According to PBE, Sn₅PbBa₄O₁₅ (P4/mmm) (remark: doubtful) has an orientationally averaged effective hole mass (harmonic average) of 1.721 m0.
According to RPBE, V₂Ni (Fm3̄m) has a density of electronic states g(E) within roughly 0.2 eV on either side of the Fermi level of 1.979 states/eV per atom, an avg. Fermi velocity vF of 2.229 10⁵ m/s, an elastic constant C11 of 159.4 GPa, an elastic constant C12 of 122.3 GPa and an elastic constant C44 of -20.03 GPa.
At the HSEsol level, a free-standing 2D crystal of gallium(II) sulfide (GaS) shows a calculated minimum direct band gap of 3.602 eV.
According to MACE-MPA-0 (machine-learned potential), cubic silver(I) oxide has a lowest optical phonon frequency at Γ (imaginary shown as negative) of 29.04 cm^-1.
According to PBEsol+D3, Zn₂RbBO₃Cl₂ (R32) (remark: doubtful: it includes the strain energy of another functional's geometry) has a heat of formation of -1.89 eV/atom.
When CuBiS2 (Pnma) at ambient pressure is measured, the volume is 21.81 Å³/atom (diffraction). According to PET-OMAD-S (machine-learned potential), CuBiS2 (P3m1) (at 6 GPa) has a volume of 20.6 Å^3/atom.
At the PET-OMat-S (machine-learned potential) level, a free-standing 2D crystal of MoSSe (in-plane εxx = εyy = -1.5%) (remark: without LO-TO splitting) shows a highest optical phonon frequency at Γ of 420 cm^-1.
According to PBEsol, Pt₇Cd (Fm3̄m) has a calculated band gap of 0.00 eV.
At the PBE level, ZnPbTe₂ (R3m) shows a lowest optical phonon frequency at Γ (imaginary shown as negative) of 22.03 cm^-1.
At the HSE06 level, a free-standing 2D crystal of gallium(III) chloride (GaCl₃) shows an electron affinity (EA) of 3.37 eV.
According to PBEsol, ZrHfSn₂O₆ (P4mm) has a heat of formation of -2.56 eV/atom.
According to r²SCAN, VTiN₂ (P6̄m2) (at 4 GPa) has a volume of 8.8 Å^3/atom.